{"compound": "Pb2SeTe", "space_group": "Pmm2", "system": "+2.4% uniaxial strain along [010], other dimensions held", "method": "HISS", "calculated VBM–CBM gap [eV]": 0.92, "observed": "unstrained PbSe0.5Te0.5 (alloy, Fm-3m): band gap 0.3 eV (300 K, optical gap)"}
{"compound": "LaZnGa", "space_group": "Imm2", "method": "PBEsol", "calculated VBM–CBM gap [eV]": 0.00}
{"compound": "ordered Mg0.4Cd0.6O", "space_group": "Imm2", "method": "MS-PBEl", "calculated VBM–CBM gap [eV]": 0.76}
{"compound": "SrMgCu2Ag2", "space_group": "P-3m1", "system": "lattice parameters set to SrMgCu2Zn2 values", "method": "HSE06", "calculated VBM–CBM gap [eV]": 0.00}
{"compound": "B2 TiRu", "space_group": "Pm-3m", "system": "-4.5% axial strain in the [111] direction", "method": "HSE06", "calculated VBM–CBM gap [eV]": 0.00, "observed": "unstrained TiRu (B2, Pm-3m): band gap 0 eV (a metal, no gap)"}
{"compound": "W3VC2Si2", "space_group": "P3m1", "method": "HSE06", "calculated VBM–CBM gap [eV]": 0.00}
{"compound": "ordered Rb2Te0.5Se0.5", "space_group": "P4/mmm", "method": "TM", "calculated VBM–CBM gap [eV]": 1.71}
{"compound": "ScNi4Al", "space_group": "Cmmm", "method": "WC", "calculated VBM–CBM gap [eV]": 0.00}
{"compound": "Cd4Zn2Se5Te", "space_group": "P3m1", "system": "at 1 GPa", "method": "HISS+SOC", "calculated VBM–CBM gap [eV]": 0.78}
{"compound": "MgCN2", "space_group": "R-3m", "system": "at 4 GPa", "method": "HSE06@PBE", "calculated VBM–CBM gap [eV]": 5.01}
{"compound": "HfZrSnSe6", "space_group": "P312", "method": "TASK", "calculated VBM–CBM gap [eV]": 0.57}
{"compound": "LaAs2O4Br", "space_group": "P4/mmm", "method": "LDA", "calculated VBM–CBM gap [eV]": 0.31}
{"compound": "Sc3Zn2Cd", "space_group": "P4/mmm", "method": "HSEsol", "calculated VBM–CBM gap [eV]": 0.00}
{"compound": "ordered LiMg0.5Zn0.5H3", "space_group": "R3", "method": "HSE06", "calculated VBM–CBM gap [eV]": 3.52}
{"compound": "Mg2LaCuP3", "space_group": "P6_3/mmc", "method": "optB86b-vdW", "calculated VBM–CBM gap [eV]": 0.00}
{"compound": "NaClF2", "space_group": "R-3m", "method": "DD-RSH-CAM", "calculated VBM–CBM gap [eV]": 7.73}